Calculated properties

1. spinel-type HgAl2Se4: HSE06@PBE calculated smallest direct gap 1.266 eV
2. FeSi-type RuSi (space group P213): r²SCAN+rVV10 calculated smallest direct gap 0.392 eV [expt.: band gap 0.26 eV (electrical transport)]